We ran PBE+D3(BJ) on Mg2AsI (space group No. 160) and found that its density is 3.392 g/cm^3, its mean distance to the closest neighbouring atom is 2.602 Å, its lattice constant a is 4.405 Å, its unit-cell edge length c is 21.89 Å and its average distance from the Mg site to the atoms in its nearest-neighbour shell is 2.526 Å.
Measurements on Mn2AlB2 (Cmmm) find a = 2.923, b = 11.07, c = 2.899 Å (powder X-ray diffraction, on the paper's own axes). When Mn2AlB2 MAB phase is calculated with PBE, the density is 5.807 g/cm^3, the mean distance to the closest neighbouring atom is 2.007 Å, the lattice constant a is 2.893 Å, the b lattice parameter is 11.07 Å, the unit-cell edge length c is 2.830 Å and the ⟨dNN⟩ (Mn site, 6-fold coordination) is 2.146 Å.
We ran PBE on ZrMnAuIn (space group No. 99) and found that its density is 9.900 g/cm^3, its mean distance to the closest neighbouring atom is 2.888 Å, its lattice constant a is 3.467 Å, its unit-cell edge length c is 6.389 Å and its ⟨dNN⟩ (Mn site, 9-fold coordination) is 2.908 Å.
We ran PBEsol on Sc2MnFeSi2 (space group P-4m2) and found that its density is 4.676 g/cm^3, its mean distance to the closest neighbouring atom is 2.489 Å, its lattice constant a is 3.713 Å, its unit-cell edge length c is 6.616 Å and its ⟨dNN⟩ (Sc site, 8-fold coordination) is 2.817 Å.
When CsPbIBr2 (space group No. 123) is calculated with LDA, the density is 5.048 g/cm^3, the mean distance to the closest neighbouring atom is 3.168 Å, the lattice constant a is 5.779 Å, the unit-cell edge length c is 6.174 Å and the ⟨dNN⟩ (I site, 2-fold coordination) is 3.087 Å.
When Ti4Al3Ru (space group No. 229) is calculated with PBEsol, the density is 5.078 g/cm^3, the mean distance to the closest neighbouring atom is 2.707 Å, the lattice constant a is 6.251 Å and the ⟨dNN⟩ (Ti site, 8-fold coordination) is 2.707 Å.
When B32 LiGa is calculated with PBEsol, the density is 4.254 g/cm^3.
We ran LDA on In2GaP3 (space group No. 8) (Cm ordering) and found that its density is 4.721 g/cm^3, its mean distance to the closest neighbouring atom is 2.412 Å, its lattice constant a is 6.960 Å, its b lattice parameter is 12.06 Å, its unit-cell edge length c is 6.971 Å and its lattice parameter β (conventional cell) is 109.4 degrees.
We ran PBE on Zr2NbSiO8 (space group No. 65) and found that its density is 5.196 g/cm^3, its mean distance to the closest neighbouring atom is 1.918 Å, its lattice constant a is 6.635 Å, its b lattice parameter is 6.658 Å, its unit-cell edge length c is 6.242 Å and its ⟨dNN⟩ (Nb site, 6-fold coordination) is 2.067 Å.
We ran LDA on IrCu6Al (space group No. 166) and found that its density is 10.60 g/cm^3, its mean distance to the closest neighbouring atom is 2.450 Å, its lattice constant a is 4.041 Å, its unit-cell edge length c is 19.97 Å and its ⟨dNN⟩ (Ir site, 14-fold coordination) is 2.649 Å.
We ran PBEsol on L12 CoNi3 and found that its density is 9.400 g/cm^3, its mean distance to the closest neighbouring atom is 2.448 Å, its lattice constant a is 3.463 Å and its smallest separation between any nickel atom and another atom is 2.448 Å.
When Cs2AgSbBr6 (Fm-3m) is measured, a = 11.158 Å (single crystal, single-crystal X-ray diffraction). We ran PBEsol on Cs2AgSbBr6 double perovskite and found that its density is 4.766 g/cm^3, its mean distance to the closest neighbouring atom is 2.988 Å, its lattice constant a is 11.08 Å and its ⟨dNN⟩ (Br site, 2-fold coordination) is 2.769 Å.
We ran PBEsol on Pb2Ga (space group No. 139) and found that its density is 10.26 g/cm^3, its mean distance to the closest neighbouring atom is 3.166 Å, its lattice constant a is 3.464 Å, its unit-cell edge length c is 13.06 Å and its ⟨dNN⟩ (Ga site, 10-fold coordination) is 3.226 Å.
Experiment gives unstrained NbC (cubic, Fm-3m) a density of 7.82 g/cm³ (298 K). When rock-salt NbC (under biaxial strain of +0.8% in the (001) plane) is calculated with PBE, the density is 7.635 g/cm^3, the mean distance to the closest neighbouring atom is 2.235 Å, the shortest bond length from Nb to its first coordination sphere is 2.235 Å, the maximum first-shell bond length around niobium is 2.259 Å and the ε⊥ (normal to the (001) plane) is -0.288 %.
When Ag2SeTe (space group No. 166) is calculated with PBEsol, the density is 8.129 g/cm^3, the mean distance to the closest neighbouring atom is 2.753 Å, the lattice constant a is 3.926 Å, the unit-cell edge length c is 19.39 Å and the ⟨dNN⟩ (Te site, 6-fold coordination) is 2.850 Å.
When ZnGeN2 (space group No. 160) is calculated with PBEsol, the density is 5.981 g/cm^3, the mean distance to the closest neighbouring atom is 1.873 Å, the lattice constant a is 3.183 Å, the unit-cell edge length c is 15.76 Å and the average distance from the Ge site to the atoms in its nearest-neighbour shell is 1.780 Å.